| Compound | Space group | System | Functional | Remark | Result | expt. |
|---|---|---|---|---|---|---|
| tetragonal HfSn3S8 | #121 | - | SevenNet-l3i5 (machine-learned potential) | - | volume per atom 22.2 Å^3/atom | - |
| cubic ZIS | - | - | r²SCAN | - | calculated direct gap Eg,dir 1.985 eV | ZnIn2S4 (hexagonal, P63mc): band gap 2.4 eV (powder, UV-vis diffuse reflectance) |
| hexagonal magnesium oxide | #194 | - | PBEsol | - | crystal density 1.868 g/cm^3; mean nearest-neighbor separation 1.894 Å; a 3.280 Å; c 7.689 Å; minimum pair distance r_min around Mg sites 1.894 Å | MgO (periclase, Fm-3m): density 3.56 g/cm³ (listed as specific gravity) |
| triclinic MgZrS3 | #1 | - | MACE-MPA-0 (machine-learned potential) | without LO-TO splitting | maximum zone-center phonon frequency (no LO-TO splitting) 397 cm^-1 | - |
| hexagonal ordered InGa0.5Al0.5S3 | #187 | - | PBEsol | - | crystal density 4.177 g/cm^3; mean nearest-neighbor separation 2.428 Å; a 3.947 Å; c 15.29 Å; average first-shell bond length around the S site 2.464 Å | - |
| monoclinic GeSi3C3Sn | #8 | - | rSCAN | doubtful: it includes the strain energy of another functional's geometry | heat of formation 0.45 eV atom⁻¹ | - |
| cubic ordered InSb0.25As0.75 | #215 | - | r2SCANh | doubtful: the run may have ended in a false, metastable or unconverged electronic or spin state | calculated direct gap Eg,dir 0.212 eV | - |
| ordered W0.5Mo0.5O3 | - | free-standing 2D crystal | PBEsol | doubtful | EA 7.39 eV | - |